First-principles data

Within HSE06, Ga2STe2 (Imm2, orthorhombic) ((100) in-plane biaxial strain of -1.5%) is found to have a calculated direct band gap of 2.292 eV, an E_strained − E_unstrained of 3.418 meV per atom and a mean in-plane stress σ∥ (positive = tensile) of -1.138 GPa.

AgGe2Te3 (C2/c) was studied in HSE06 (remark: doubtful: it includes the strain energy of another functional's geometry), where its energy relative to the Immm ordering equals 6.887 meV per atom.

Within r2SCAN, KLiPb2S3 (Cm, monoclinic) (remark: without LO-TO splitting) is found to have a highest-frequency Γ mode without LO–TO splitting of 392 cm⁻¹.

PbZnOTe (P63mc, hexagonal) was studied in PBEsol, where its C13 equals 42.48 GPa, its C33 equals 75.02 GPa, its C44 equals 22.61 GPa, its VRH Poisson's ratio equals 0.332, its polycrystalline longitudinal elastic wave velocity vl equals 3.386 km s⁻¹ and its vt (polycrystal) equals 1.697 km s⁻¹.

Nb2VW (P4/mmm, tetragonal) was studied in r2SCAN, where its DOS near EF (about ±0.2 eV) equals 1.224 states/eV per atom, its mean Fermi speed equals 4.762 10⁵ m/s, its shear modulus (VRH average) equals 25.85 GPa, its modulus of elasticity (Hill average) equals 74.43 GPa, its C11 equals 298.6 GPa and its C12 equals 156.5 GPa.

Within PET-OMat-S (machine-learned potential), Mn2Fe5Pt (P4mm, tetragonal) is found to have a ΔEf of -0.01 eV per atom.

BaSr2CaS4 (Cmmm, orthorhombic) ((001) in-plane biaxial strain of -3%) was studied in MS0, where its mh* (harmonic average over directions) equals 0.602 m0, its E_strained − E_unstrained equals 18.09 meV per atom and its mean in-plane stress σ∥ (positive = tensile) equals -3.474 GPa.

Within HSE06, Be2Mg5S4Se3 (R3m, rhombohedral) is found to have a calculated direct band gap of 3.711 eV.

Ta2RuPt (Cmmm, orthorhombic) was studied in BLYP, where its DOS near EF (about ±0.4 eV) equals 0.609 states/eV per atom.

La3TiAl2O9 (P-3m1, trigonal) was studied in EV93, where its DOS near EF (about ±0.4 eV) equals 0.349 states/eV per atom, its spin polarisation in the vicinity of the Fermi level equals 60.90 % and its largest on-site spin moment equals 0.662 μ_B.

MnCo2InN (P4/mmm) was studied in PBEsol (remark: doubtful), where its net magnetization equals 0.41 μB per atom.

Within PET-OMat-S (machine-learned potential), Be3Zn3S4Te2 (P3m1) (remark: without LO-TO splitting) is found to have a highest-frequency Γ mode without LO–TO splitting of 597 cm⁻¹.

Within MS-PBEl, PtMoO4 (Pnc2, orthorhombic) (remark: doubtful: the average over energy may be far from the value at the Fermi level itself, and can even change the other way) is found to have a DOS near EF (about ±0.4 eV) of 0.324 states/eV per atom.

C2H6N10S2 (P-1) was studied in PET-OMat-S+D3(BJ) (machine-learned potential), where its lowest optical phonon frequency at Γ (imaginary shown as negative) equals 96.39 cm⁻¹.

Within HSE06, Cr6AgSe8 (R-3) (on the lattice of Mo6AgSe8) is found to have a DOS near EF (about ±0.4 eV) of 0.270 states/eV per atom.

Within BEEF-vdW, TiMnRhGe (F-43m) is found to have a ΔEf of -0.56 eV per atom.

C12H10Cl2HgN2O4 (P-1, triclinic) was studied in LDA (remark: doubtful), where its mh* (harmonic average over directions) equals 1.918 m0.

Within LDA, Ta2C3 (Cmcm, orthorhombic) is found to have a DOS near EF (about ±0.2 eV) of 0.307 states/eV per atom.

Mg8Pd2Ag4SnSi (C2/m, monoclinic) was studied in PBEsol, where its DOS near EF (about ±0.4 eV) equals 0.291 states/eV per atom.

Mg2ScCrO6 (C2/m) (on the lattice of Mg2ScMoO6) was studied in r2SCAN, where its average nearest-neighbor distance equals 1.956 Å and its mean distance between the chromium site and the 6 closest atoms equals 1.908 Å.

Pb3SSe2 (C2/m, monoclinic) (C2/m configuration) was studied in MS0 (remark: doubtful: it includes the strain energy of another functional's geometry), where its ΔEf equals -0.50 eV per atom.

Within PBEsol+DMFT, VMnFeMg (F-43m) is found to have a maximum long-time d-shell magnetic moment in the paramagnetic phase of 1.755 μ_B, a largest instantaneous d-shell magnetic moment of 2.519 μ_B and a mass enhancement factor of 2.620.

YPo (Fm-3m) was studied in PET-MAD-S 1.6 (machine-learned potential), where its atomic volume equals 31.7 Å³/atom. As measured, it has a volume of 30.53 Å³/atom (diffraction).

CuAlSSe (P1, triclinic) (58% unlike-species pairs, P1 ordering) was studied in PBEsol (remark: doubtful: it relaxed to a cell whose proportions differ from the given one's by over 8%), where its calculated energy band gap equals 1.28 eV.

Within PET-OMat-S (machine-learned potential), La5OsSe4 (I4/m, tetragonal) is found to have a shear modulus (VRH average) of 30.59 GPa, a modulus of elasticity (Hill average) of 78.32 GPa, a C11 of 122.2 GPa, a C12 of 39.25 GPa, a C13 of 24.84 GPa and a C33 of 113.7 GPa.

ordered NdIn0.5Ga0.5 (P4/mmm, tetragonal) was studied in PBEsol+SOC (remark: doubtful), where its DOS near EF (about ±0.2 eV) equals 2.769 states/eV per atom.

Within r2SCAN, YInS2 (R-3m, rhombohedral) is found to have an incompressibility of 47 GPa.

Within r2SCAN, CoPtAl2 (P21) (+1.5% uniaxial strain along [100], other dimensions held) is found to have a net magnetization of 0.26 μB per atom.

SrRhPdO6 (P312, trigonal) was studied in PET-OMat-S (machine-learned potential), where its C44 equals 33.90 GPa, its VRH Poisson's ratio equals 0.329, its polycrystalline longitudinal elastic wave velocity vl equals 5.183 km s⁻¹, its vt (polycrystal) equals 2.615 km s⁻¹ and its θD^el equals 360.5 K.

Within r2SCAN, BaSrIn4O8 (Pm, monoclinic) (under 8 GPa) is found to have a distance from oxygen to the furthest atom in its first coordination sphere of 2.264 Å and a change in cell volume of -5.989 %.

B2Al4As5P (P3m1, trigonal) was studied in PBEsol (remark: doubtful: the gap is so narrow that the bands may be inverted), where its conduction-band effective mass equals 0.12 m0.

SiBi4Se7 (P-3m1, trigonal) was studied in rVV10, where its ΔEf equals -0.29 eV per atom.